Computed values

Within DFT (r2SCAN), ZnNi3 (space group Pm-3m) is found to have an incompressibility of 193 GPa.
Within DFT (r2SCAN), chalcopyrite zinc silicon diarsenide is found to have an incompressibility of 77 GPa.
Within DFT (PBE), columbium is found to have an incompressibility of 171 GPa. Experiment gives it a bulk modulus of 170.3 GPa (bcc, polycrystal, 298 K).
Zr7B10S2 (space group P-6m2) was studied in DFT (PBE), where its incompressibility equals 211 GPa.
ReCr3Hf2 (space group P63/mmc) was studied in DFT (r2SCAN), where its incompressibility equals 161 GPa.
BiSr3I3 (space group Pm-3m) was studied in DFT (r2SCAN), where its incompressibility equals 25 GPa.
Within DFT (r2SCAN), K2CoC2O6 (space group R-3m) is found to have an incompressibility of 67 GPa.
KTa(PO4)2 (space group C2/m) was studied in DFT (r2SCAN), where its incompressibility equals 34 GPa.
HgTl2Se4 (space group I-4) was studied in r²SCAN+rVV10, where its incompressibility equals 31 GPa.
Within DFT (r2SCAN), ReFeB (space group Pnma) (no spin) is found to have an incompressibility of 379 GPa.
Within r²SCAN+U, CrMnGeO6 (space group Pnc2) is found to have an incompressibility of 248 GPa.
PtNa2O2 (space group Immm) was studied in DFT (r2SCAN), where its incompressibility equals 79 GPa.
BaMoO6Se (space group P21/c) was studied in r²SCAN+rVV10, where its incompressibility equals 64 GPa.
Within r²SCAN+rVV10, Hg4Ni (space group Im-3m) (spin-restricted) is found to have an incompressibility of 76 GPa.
Pb2GaTaO6 (space group Fm-3m) (no spin) was studied in DFT (r2SCAN), where its incompressibility equals 187 GPa.
Within DFT (r2SCAN), SrBeO2 (space group C2/c) (no spin) is found to have an incompressibility of 119 GPa.
VMgSi2O6 (space group R3) was studied in r²SCAN+U, where its incompressibility equals 218 GPa.
Within DFT (r2SCAN), RbScS2 (space group R-3m) is found to have an incompressibility of 52 GPa.
Within DFT (r2SCAN), LiNbB3 (space group R-3m) is found to have an incompressibility of 80 GPa.
Within DFT (r2SCAN), NaCl-type neptunium monotelluride is found to have an incompressibility of 60 GPa. Experimentally, NpTe (Fm-3m) has a bulk modulus of 62 GPa.
Os2EuP2 (space group I4/mmm) was studied in DFT (r2SCAN), where its incompressibility equals 93 GPa.
Within DFT (r2SCAN), MnCr (space group Fd-3m) is found to have an incompressibility of 88 GPa.
Co2BiRbO6 (space group C2/m) was studied in r²SCAN+rVV10, where its incompressibility equals 66 GPa.
Within DFT (r2SCAN), CsCl-type AgGd is found to have an incompressibility of 68 GPa.
Within r²SCAN+rVV10, ThSbTe (space group P4/nmm) is found to have an incompressibility of 76 GPa.
Ru3GdC (space group Pm-3m) was studied in DFT (r2SCAN), where its incompressibility equals 228 GPa.
Within r²SCAN+rVV10, cadmium metaniobate (space group C2/m) is found to have an incompressibility of 118 GPa.
B2 W0.5Mo0.5 was studied in DFT (PBE), where its incompressibility equals 284 GPa.
Pt2LaSi2 (space group I4/mmm) was studied in DFT (r2SCAN), where its incompressibility equals 149 GPa.
Sn2NiMgLi4 (space group R3m) was studied in DFT (r2SCAN), where its incompressibility equals 50 GPa.
Within DFT (r2SCAN), disodium molybdate (space group Fddd) is found to have an incompressibility of 38 GPa.
CoHfF6 (space group P-1) was studied in r²SCAN+U, where its incompressibility equals 87 GPa.